Crystal & Space group & Case & experiment & Method & Volume per atom [Å³ per atom] \\
\hline
IrSiTa & F$\bar{4}$3m & - & IrSiTa (Pnma): volume 14.64 Å³/atom (diffraction) & r2SCAN & 17.3 \\
AuHf$_{5}$ & P4/mmm & - & - & r2SCAN & 21.4 \\
InS$_{2}$Ta & P$\bar{6}$m2 & -1.2% [0001] uniaxial strain & - & TPSS & 20.8 \\
Zn2SnO4 & Cmmm & - & - & r2SCAN & 11.7 \\
LuPt & Cmcm & - & - & rev-vdW-DF2 & 20.7 \\
AlBCd$_{4}$Ir$_{4}$ & C2/m & - & - & r2SCAN & 16.6 \\
MoNb$_{2}$Ta & Fm$\bar{3}$m & - & - & optB88-vdW & 17.5 \\
Al3Ga2Sb2As3 & Cm & - & - & PET-OMAD-S (machine-learned potential) & 25.0 \\
Ti5VC3N3 & P3m1 & - & - & r2SCAN+SOC & 9.6 \\
NaGaTe2 & I-42d, No. 122 & - & - & TPSSh & 34.2 \\
Y2CuZnAs2O2 & P-4m2 & - & - & LDA & 15.8 \\
Nb2GaAl3 & R-3m & at 9 GPa & - & r2SCAN+SOC & 14.8 \\
CSi$_{4}$Sn & Imm2 & P = 4 GPa & - & HSE06 & 17.8 \\
Cd$_{3}$Se$_{4}$Zn & I$\bar{4}$2m & - & - & r2SCAN & 27.2 \\
Ga$_{2}$N$_{3}$Sc & Cmc2$_{1}$ & - & - & r2SCAN & 12.3 \\
Pd$_{5}$Zn & Cmmm & - & - & LDA & 13.9 \\